dicobalt carbide (Co2C) in Pnnm, #58, -1.2% uniaxial strain along [100]
functional: r²SCAN
D(E) averaged from about 0.2 eV below to about 0.2 eV above E_F: 0.862 states/eV per atom
E_strain: 0.933 meV/atom
stress along the uniaxial loading direction (positive for tension): -2.801 GPa

Ga3AlP2Sb2 in R3m, #160, -1.2% uniaxial strain along [11-20]
functional: GGA-PBEsol
E_strain: 0.867 meV/atom
stress along the uniaxial loading direction (positive for tension): -1.052 GPa

MnGaSn in I4mm, #107, +1.5% biaxial strain in the (001) plane, other dimensions held
functional: LDA (VWN)
D(E) averaged from about 0.4 eV below to about 0.4 eV above E_F: 0.743 states/eV per atom
highest spin moment of any atom: 3.264 Bohr magnetons

PbGeTe4 in I422, #97, +1% biaxial strain in the (001) plane
functional: r²SCAN
remark: without LO-TO splitting
ω_max(Γ): 175 1/cm

cuprous aluminum tetrabromide (CuAlBr4) in I-4, #82
functional: HSE
calculated band gap E_g: 4.2 eV
experiment: CuAlBr4 (P-42c): optical gap = 4.39 eV (powder, diffuse reflectance onset)

K2CdTe2 in Ibam, #72
functional: r²SCAN
remark: without LO-TO splitting
ω_max(Γ): 158 1/cm

RbNa2F3 in Immm, #71
functional: HSE
calculated lowest direct band-gap energy E_dir: 7.733 eV

In3GaP3Sb in Pmm2
functional: GGA-PBEsol
minimum optical phonon frequency ω_min at the Γ point (imaginary modes negative): 40.62 1/cm

Co5Pd in P-3m1, at 10 GPa
functional: LAK
calculated band gap E_g: 0.0 eV

SrCaF2Br2 in P-1
functional: GGA-PBEsol
remark: doubtful
hole effective mass m_h* harmonically averaged over directions: 1.305 m_e

Sc2GeSe in P63/mmc
functional: GGA-PBEsol
volume per atom: 20 Å^3/atom

ZnAl4As4S in R3m, +2.4% biaxial strain in the (0001) plane
functional: r2SCAN+D3(BJ)-ATM
minimum optical phonon frequency ω_min at the Γ point (imaginary modes negative): 53.97 1/cm
direction-averaged optical dielectric constant: 7.753
mean long-wavelength refractive index: 2.784

Sr2AlGa3S4Se4 in Pm
functional: PET-OMat-S (machine-learned potential)
volume per atom: 26 Å^3/atom

In3Ga3PAs5 in Pmm2, #25
functional: r²SCAN
calculated lowest direct band-gap energy E_dir: 0.427 eV

Cu2CdGeSe3Te in Cm, #8, +1% uniaxial strain along [010]
functional: GGA-PBEsol
minimum optical phonon frequency ω_min at the Γ point (imaginary modes negative): 43.09 1/cm

MgCdSSe in Pmm2, -0.8% biaxial strain in the (010) plane
functional: BEEF-vdW
calculated band gap E_g: 1.6 eV

brookite TiO2 in Pbca, -0.8% uniaxial strain along [001]
functional: r2SCAN+D3(BJ)-ATM
volume per atom: 11 Å^3/atom
experiment: unstrained TiO2 (Pbca): volume = 10.72 Å³/atom (diffraction)

Hg4ZnS3Se2 in R3m, #160
functional: HSEsol
remark: doubtful: the gap is so narrow that the bands may be inverted
electron effective mass m*: 0.04 m_e

Zr2Cu2Ag2InAl in P-4m2, #115
functional: HSE
calculated band gap E_g: 0.0 eV

Pt2NiAl3 in R3m, +1% biaxial strain in the (11-20) plane
functional: r²SCAN
remark: without LO-TO splitting
ω_max(Γ): 322 1/cm

Be2Zn3S2Se3 in R3m, #160
functional: r²SCAN
volumetric mass density: 4.432 g cm⁻³
average distance from each atom to its closest neighbor: 2.261 Å
unit cell dimension a: 3.788 Å
lattice parameter c: 46.61 Å
average of the 4 shortest interatomic distances from the Be site: 2.251 Å

Be2AsN3 in Cmc2_1, #36, at 10 GPa
functional: GGA-PBEsol
static dielectric constant: 9

ordered Si0.5Sn0.5 in Pnnm, #58
functional: M05-2X
calculated band gap E_g: 2.4 eV

Ga2CS in P-4m2, #115
functional: GGA-PBEsol
remark: doubtful: the gap is so narrow that the bands may be inverted
electron effective mass m*: 0.26 m_e